[PBE] RbCaInP2 (P-4m2, No. 115), -2.4% isotropic strain within the (001) plane: atomic volume = 34.1 Å³/atom
[MACE-MPA-0 (machine-learned potential)] TaTi3Si2Ge2 (Pmmm, No. 47), uniaxial strain ε = +3% along [010]: atomic volume = 16.1 Å³/atom
[PET-MAD-S 1.6 (machine-learned potential)] ordered Si0.5Ge0.5 (Cm, No. 8), pressurized to 3 GPa: atomic volume = 21.4 Å³/atom
[PBEsol] Au4CuAgSn6 (P3m1, No. 156), uniaxial strain ε = +1.5% along [0001]: atomic volume = 21.9 Å³/atom
[MACE-MPA-0 (machine-learned potential)] HfSiGe2O8 (P-1, No. 2): atomic volume = 9.9 Å³/atom
[PBE+D3(BJ)] VSnS4 (P2/m, No. 10) (remark: not the ground state): atomic volume = 19.5 Å³/atom
[PBE] Ba2TiRuO6 (P4/mmm, No. 123), pressurized to 4 GPa: atomic volume = 12.8 Å³/atom
[PET-MAD-S 1.6 (machine-learned potential)] rock-salt PbTe (Fm-3m): atomic volume = 35.1 Å³/atom [lab value: volume 33.60 Å³/atom (diffraction)]
[PET-MAD-S 1.6 (machine-learned potential)] strontium hafnium oxide (Imma, No. 74), +1.5% isotropic strain within the (001) plane: atomic volume = 13.9 Å³/atom
[PET-OMat-S (machine-learned potential)] B2 ruthenium monoaluminide: atomic volume = 13.6 Å³/atom [lab value: volume 13.39 Å³/atom (diffraction)]
[PBEsol] GeSb2Se4 (I-4m2, No. 119), pressurized to 1.5 GPa: atomic volume = 24.8 Å³/atom
[SevenNet-0 (machine-learned potential)] YNbPt2 (Amm2, No. 38): atomic volume = 19.6 Å³/atom
[r2SCAN] HfMoCN (P3m1), -3.6% biaxial strain in the (0001) plane: atomic volume = 11.1 Å³/atom
[revPBE] orthorhombic platinum monosilicide (Pnma, No. 62), uniaxial strain ε = +2% along [001]: atomic volume = 15.7 Å³/atom [lab value: unstrained PtSi (Pnma): volume 14.79 Å³/atom (diffraction)]
[r2SCAN] AuGaNBr (R3m, No. 160): atomic volume = 17.9 Å³/atom
[PBE] YSc2AlN4 (I4/mmm, No. 139), uniaxial strain ε = -2.4% along [001]: atomic volume = 11.6 Å³/atom
[PBEsol] rhombohedral lanthanum aluminum oxide, pressurized to 12 GPa: atomic volume = 10.2 Å³/atom [lab value: LaAlO3 (R-3c) at ambient pressure: volume 10.85 Å³/atom (diffraction)]
[SevenNet-l3i5 (machine-learned potential)] ordered Sn0.5Si0.5O2 (Pmn2_1, No. 31), Pm atomic arrangement with 33% mixed pairs: atomic volume = 10.2 Å³/atom
[PBE] Hf3SnO8 (Amm2, No. 38), uniaxial strain ε = +0.75% along [001]: atomic volume = 11.5 Å³/atom
[r2SCAN] FeCu2 (Fm-3m): atomic volume = 14.3 Å³/atom
[PET-OMat-S+D3(BJ) (machine-learned potential)] K2SrH2Br2 (P4/mmm, No. 123), pressurized to 2 GPa: atomic volume = 27.7 Å³/atom
[PET-MAD-S 1.6 (machine-learned potential)] Y2CuGa8 (P4/mmm, No. 123): atomic volume = 18.4 Å³/atom
[PBEsol] Tl2CdGeTe4 (I-42m, No. 121), uniaxial strain ε = +1% along [001]: atomic volume = 30.3 Å³/atom [lab value: unstrained Tl2CdGeTe4 (I-42m): volume 31.08 Å³/atom (175 K, diffraction)]
[PBE] CdBeSSe (Cm, No. 8): atomic volume = 21.3 Å³/atom